Calculated properties

Bi3SbV4O16 [P2], +0.8% isotropic strain within the (100) plane by DFT (r2SCAN) -> first-shell V bond distance (max.) 1.813 Å, relative change in the (100) interplanar spacing -0.597 %
Mg2Cd2ZnS5 [P1], P1 atomic arrangement with 60% mixed pairs by DFT (PBEsol) -> effective mass of electrons 0.19 mₑ
Sc5PdGa4 [P4/mmm] by vdW-DF2 -> mean atomic volume 19.9 A^3/atom
beta-indium monoselenide, +2% isotropic strain within the (0001) plane by r2SCAN+D3(BJ) -> relative change in the (0001) interplanar spacing -1.360 %
C5H8BrIN2OSe [P-1] by rVV10 (remark: doubtful) -> effective mass of electrons 3.00 mₑ
Rh4Co5 [I4/mmm] by DFT (r2SCAN) -> enthalpy of formation 0.03 eV atom⁻¹
ZrHfSe2Te2 [P2/m], uniaxial strain ∥ [100]: -1.5% by HISS -> theoretical min. direct gap 0.602 eV
Mo2Se3Te [P-1], P-1 atomic arrangement with 46% mixed pairs by rVV10 -> polycrystalline P-wave velocity 3.315 km/s, transverse sound velocity v_t of the polycrystalline aggregate 1.749 km/s, Debye temperature from elastic constants 204.6 K
Ba5SrLa2In8 [I4/mmm], +2% biaxial strain in the (100) plane by DFT (r2SCAN) -> lattice parameter c 33.95 Å, density 5.498 g/cm³, mean NN distance 3.545 Å, minimum first-shell coordination distance d_min of Ba 3.586 Å, first-shell Ba bond distance (max.) 4.430 Å, relative change in the (100) interplanar spacing -0.771 %
H3Se2 [P1], at a pressure of 1 GPa by HSE06+D3 (remark: doubtful) -> orientationally averaged effective hole mass (harmonic average) 1.184 mₑ
chalcopyrite silver aluminium selenide, +0.5% isotropic strain within the (001) plane by AM05 -> theoretical E_gap 1.14 eV; vs lab value: unstrained AgAlSe2 (I-42d): band gap 2.55 eV
C14 Laves phase TaCo2 by DFT (r2SCAN) -> a 4.711 Å, lattice parameter c 7.706 Å, density 13.40 g/cm³, mean NN distance 2.482 Å, minimum first-shell coordination distance d_min of Co 2.346 Å, first-shell Co bond distance (max.) 2.365 Å; vs lab value: a = 4.797, c = 7.827 Å (α, MgZn2 type, X-ray diffraction); TaCo2 (α, MgZn2 type, P63/mmc): density 12.73 g/cm³ (X-ray density, X-ray diffraction)
PtCo2GeSi2 [Amm2] by DFT (r2SCAN) -> theoretical E_gap 0.00 eV
sodium lanthanum titanate [P4/mmm] by DFT (PBEsol) -> enthalpy of formation -3.17 eV atom⁻¹
TaCr2C [Cmmm] by DFT (PBEsol) -> enthalpy of formation -0.16 eV atom⁻¹
PoCl2 [P4/mmm], started as P4/mmm by DFT (r2SCAN) -> a 5.008 Å, lattice parameter c 3.368 Å, density 5.502 g/cm³, mean NN distance 3.018 Å, smallest separation between any polonium atom and another atom 3.018 Å; vs lab value: PoCl2 (orthorhombic, Pmmm): density 6.5 g/cm³ (calculated from X-ray cell)